r2SCANh gives anti-bixbyite N2Zn3 a calculated minimum direct band gap of 0.77 eV, a density of 6.53 g cm⁻³ and an E_compound − E_competing phases of -39 meV per atom. In the lab, it shows a density of 6.22 g/cm³ (cubic D5_3 type). In the lab, N2Zn3 (Ia-3) shows an optical gap of 1.52 eV (film, direct transition assumed, optical absorption).
HSE06 hybrid DFT predicts that Cs2Mg3SnP4 (Cm) has a calculated minimum direct band gap of 0.76 eV and a calculated SOC-corrected band gap of 0.76 eV.
HSE06 hybrid DFT predicts that Cd4TeSe3 (I-42m) has a calculated minimum direct band gap of 1.43 eV and a calculated SOC-corrected band gap of 1.25 eV.
HSE06 hybrid DFT gives In4SSe5 (C2/m) a calculated minimum direct band gap of 0.51 eV and a calculated SOC-corrected band gap of 0.28 eV.
HSE06 hybrid DFT predicts that CuInSe4Zn2 (I-4) has a calculated minimum direct band gap of 1.44 eV and a calculated SOC-corrected band gap of 1.35 eV.
r2SCAN+U+rVV10 gives Cl6Cs2Mn (Fm-3m) a calculated minimum direct band gap of 1.26 eV and a calculated SOC-corrected band gap of 1.22 eV.
HSE06 hybrid DFT gives cubic O3SrTi a calculated minimum direct band gap of 3.73 eV and a calculated SOC-corrected band gap of 3.34 eV. As measured, it has a smallest direct gap of 3.77 eV (cubic perovskite, single crystal, 300 K, spectroscopic ellipsometry) and a band gap of 3.2 eV (cubic perovskite).
HSE06 hybrid DFT gives Cd(C6H4N5)2·2H2O (P21/c) a calculated minimum direct band gap of 4.37 eV.
HSE06 hybrid DFT predicts that AuIn3O6 (P-1) has a calculated minimum direct band gap of 2.99 eV, a calculated SOC-corrected band gap of 2.62 eV, a density of 8.62 g cm⁻³ and an E_compound − E_competing phases of 52 meV per atom.
HSE06 hybrid DFT gives BaCuLaSe3 (Pnma) a calculated minimum direct band gap of 1.95 eV and a calculated SOC-corrected band gap of 1.85 eV.
HSE06 hybrid DFT predicts that BeGeN2 (Pmc21) has a calculated minimum direct band gap of 4.81 eV. In experiments on it, the band gap is 4.9 eV (powder, diffuse reflectance).
HSE06 hybrid DFT predicts that CdS5Zn4 (P3m1) has a calculated minimum direct band gap of 2.58 eV and a calculated SOC-corrected band gap of 2.55 eV. When CdS5Zn4 (alloy, F-43m) is measured, the band gap is 3.25 eV (film, 190 nm, optical absorption).